crystal & space group & observed & functional & volume [Å^3/atom] \\
\hline
C$_7$H$_9$NO$_3$ & P2$_1$/c, no. 14 & - & r²SCAN+rVV10 & 9.0 \\
pyrochlore Pt$_2$In$_2$O$_7$ & - & - & r2SCAN & 11.3 \\
BaMgSiS$_4$ & P2$_1$/m, no. 11 & - & r2SCAN & 23.8 \\
FeTe$_3$O$_7$Cl & P2$_1$/c, no. 14 & - & r²SCAN+U+rVV10 & 16.6 \\
RbK2HoV2O8 & P-3m1, #164 & - & r2SCAN & 16.5 \\
FeNi$_4$Rh & Amm2, no. 38 & - & r2SCAN & 11.4 \\
Ce2Ir3Ge5 & Ibam & - & r2SCAN & 18.5 \\
La2Rh3In5 & Cmc21 & - & r2SCAN & 22.3 \\
SrYb$_4$Si$_5$O$_{17}$ & P2$_1$/m, no. 11 & - & r2SCAN & 12.9 \\
In$_2$SnI$_2$Cl$_2$ & Immm, no. 71 & - & r²SCAN+rVV10 & 33.8 \\
NaCdIrCl$_6$ & P$\bar{3}$1c, no. 163 & - & r²SCAN+rVV10 & 23.4 \\
CaNb2O6 & Pbam & CaNb2O6 (Pbcn): volume = 12.41 Å³/atom (diffraction) & r2SCAN & 13.1 \\
MgRh$_2$Bi$_4$ & R$\bar{3}$m, no. 166 & - & r²SCAN+rVV10 & 24.1 \\
Fr$_2$LiVS$_4$ & Fddd, no. 70 & - & r²SCAN+rVV10 & 31.3 \\
CsSr2PuCl8 & Pmmm & - & r²SCAN+rVV10 & 29.6 \\
Ti4CuN2 & Cmcm & - & r2SCAN & 12.0 \\
CsP7 & Pbcm & - & r²SCAN+rVV10 & 26.1 \\
CsCu$_3$S$_2$ & P$\bar{3}$m1, no. 164 & - & r²SCAN+rVV10 & 26.2 \\
elpasolite K$_2$NaLuF$_6$ & - & - & r2SCAN & 16.2 \\
Li$_2$PbSiSe$_3$S & Cm, no. 8 & - & r2SCAN & 22.9 \\
RbLiHgBr4 & P21/m & - & r²SCAN+rVV10 & 30.4 \\
La$_{10}$Si$_{17}$ & Imm2, no. 44 & - & r2SCAN & 23.3 \\
Y$_2$Ag$_3$SnS$_6$ & C2/m, no. 12 & - & r2SCAN & 21.2 \\
Cu$_4$AuSb & F$\bar{4}$3m, no. 216 & - & r2SCAN & 14.3 \\